Calculated properties

Q: What does VASP (PBEsol with hybrid band edges) give for Si:Ga (N_Ga = 10^19.42 cm⁻³, T_growth = 1200 °C)?
A: The log10 of the holes per cm³ is 19.42, the log10 of the compensating charge per cm³ is 14.44, the log10 of the solubility per cm³ is 20.04 and the supersaturation is -0.322 eV.

Q: What does r²SCAN+rVV10 give for Cd3PCl3 (space group P-3m1)?
A: The density is 4.40 g/cm³, the energy above competing phases is 4 meV/atom and the cohesive energy is 2.61 eV/atom.
When Cd3PCl3 (trigonal, P-3) is measured, the density is 4.4 g/cm³ (powder, measured density).

Q: What does r²SCAN+rVV10 give for rhombohedral CdAlAsSe (space group R3m, #160)?
A: The net moment is 0.00 μB/atom.

Task: estimate the DFT (r2SCAN) result for monoclinic K2Bi3F11 (space group Cm, #8).
Answer: density 5.94 g/cm³ and energy above competing phases 48 meV/atom

Q: What does hybrid DFT (HSE06) give for BaSrTi2O6 (space group R3m)?
A: The calculated least direct gap is 3.73 eV.
When BaSrTi2O6 (alloy, Pm-3m) is measured, the smallest direct gap is 3.96 eV (film, optical transmittance).

Task: estimate the DFT (r2SCAN) result for layered α-LiAlO2.
Answer: binding energy of a hydrogen-like donor 91.38 meV, orbital radius of a hydrogen-like donor 7.2 Å and static permittivity that screens a point charge 11.0

Task: estimate the DFT (r2SCAN) result for tetragonal BaRu2AsP (space group P4/mmm, #123).
Answer: net moment 0.00 μB/atom

Q: What does r²SCAN+rVV10 give for tetragonal PbHf3Si4O16 (space group P-4m2, #115)?
A: The density is 7.05 g/cm³, the energy above competing phases is 25 meV/atom and the cohesive energy is 6.78 eV/atom.